DFT results

## Re5B2P in I4/mcm
r2SCAN results
mean atomic volume: 11.9 Å3/atom

## Ba2PbMoO6 in P21/c
r²SCAN+rVV10 results
mean atomic volume: 15.9 Å3/atom

## Ru5Al6 in Immm
r2SCAN results
mean atomic volume: 14.2 Å3/atom

## Cs2W3O8F4 in C2
r²SCAN+rVV10 results
mean atomic volume: 17.2 Å3/atom

## Pd2CuAl in I4/mmm
r2SCAN results
mean atomic volume: 13.6 Å3/atom

## Sr3EuSn12O16 in P-6
r2SCAN results
mean atomic volume: 18.1 Å3/atom

## ordered NiGa0.25Al0.75 in P6/mmm
r2SCAN results
mean atomic volume: 13.8 Å3/atom

## InTa2S4 in Pmm2
r2SCAN results
mean atomic volume: 22.1 Å3/atom

## cuprous aluminate (CuAlO2) in I-4m2
HSE06 results
mean atomic volume: 12.6 Å3/atom
measured: CuAlO2 (R-3m): volume 10.04 Å³/atom (diffraction)

## W2AlGeSi2 in Aem2
r2SCAN results
mean atomic volume: 14.2 Å3/atom

## Li3CuO2 in P42/mcm
r2SCAN results
mean atomic volume: 9.2 Å3/atom

## Na4B2O5 in C2/c
HSE06 results
mean atomic volume: 13.0 Å3/atom
measured: volume 11.42 Å³/atom (diffraction)

## BiHf15O32 in P1
r2SCAN results
mean atomic volume: 11.7 Å3/atom

## CsCl-type CsI in Pm-3m
r²SCAN+rVV10 results
mean atomic volume: 46.7 Å3/atom
measured: volume 47.62 Å³/atom (diffraction)

## Ba16HgPt7O24 in P-1, treated as non-magnetic
HSE06 results
mean atomic volume: 17.8 Å3/atom

## HfPt6Ag in R-3m
r2SCAN results
mean atomic volume: 15.9 Å3/atom

## MgGeSeCl2 in P3m1
r2SCAN results
mean atomic volume: 26.1 Å3/atom

## Ga24NbB7N32 in P1
HSE06 results
mean atomic volume: 10.5 Å3/atom

## Zr5CTe3 in P63/mcm, treated as non-magnetic
r2SCAN results
mean atomic volume: 20.2 Å3/atom

## La5ON4 in I4/m
PBEsol results
mean atomic volume: 17.8 Å3/atom

## CdSiTe3 in C2221
r²SCAN+rVV10 results
mean atomic volume: 33.8 Å3/atom

## CsThAgPo3 in Cmmm
r²SCAN+rVV10 results
mean atomic volume: 39.7 Å3/atom

## AgTe in Pmmn
rev-vdW-DF2 results
mean atomic volume: 25.4 Å3/atom
measured: AgTe (Pnma): volume 25.74 Å³/atom (diffraction)

## Mg12Be12Al3Si22P47 in P1
LAK results
mean atomic volume: 19.2 Å3/atom